Computed values

crystal & space group & case & method & result & observed \\
\hline
Ba$_3$Mn$_4$Pt$_4$ & Cmcm, No. 63 & - & DFT-PBE & net moment 0.00 μB/atom & - \\
TiV & P-6m2 & - & DFT-PBEsol & energy of formation 0.21 eV/atom & - \\
ZnGeO2 & P4/nmm & - & DFT-PBE & lattice constant a 3.861 Å; lattice constant c 8.256 Å; density 4.587 g/cm³; mean distance to the nearest neighbour 2.071 Å & - \\
sphalerite ZnSe & - & -3% biaxial strain in the (001) plane & DFT-PBE & volume 23.5 Å³/atom & unstrained ZnSe (F-43m): volume = 22.55 Å³/atom (diffraction) \\
ordered Sn$_{0.5}$Si$_{0.25}$Ge$_{0.25}$O$_2$ & Immm, No. 71 & -0.75% biaxial strain in the (001) plane & DFT-PBEsol & longest distance from O to its first shell of neighbours 2.084 Å; strain normal to the (001) plane 0.190 % & - \\
ordered Sn$_{0.5}$Ge$_{0.5}$Bi$_2$Te$_4$ & - & two-dimensional structure, -1% uniaxial strain in its plane, at right angles to a shortest lattice vector & HSEsol & calculated smallest direct gap 0.699 eV & - \\
ordered ZnS$_{0.25}$Se$_{0.375}$Te$_{0.375}$ & Pm, No. 6 & -3% biaxial strain in the (001) plane & DFT-PBE & hole mass (harmonic mean over directions) 0.239 m_e; energy relative to the unstrained cell 16.78 meV/atom; mean in-plane stress, positive in tension -3.648 GPa & - \\
MnFe$_2$Ni$_3$ & P4/mmm, No. 123 & +1% biaxial strain in the (001) plane, other dimensions held & DFT-PBE & net moment 1.71 μB/atom & - \\
SbGaAs$_2$ & R3m, No. 160 & - & DFT (LDA) & energy of formation 0.07 eV/atom & - \\
HgSiSe$_3$ & Cm, No. 8 & at 1.5 GPa & optB86b-vdW & density of states within about 0.2 eV of the Fermi level 0.073 states/eV per atom & - \\
ordered In$_{0.2}$Ga$_{0.6}$Al$_{0.2}$N & Cm, No. 8 & +1% uniaxial strain along [100] & DFT-PBE & energy relative to the unstrained cell 1.087 meV/atom; uniaxial stress, positive in tension 2.942 GPa & - \\
ordered ZnS$_{0.5}$Te$_{0.5}$ & P3m1, No. 156 & - & DFT-PBE & calculated smallest direct gap 0.328 eV & - \\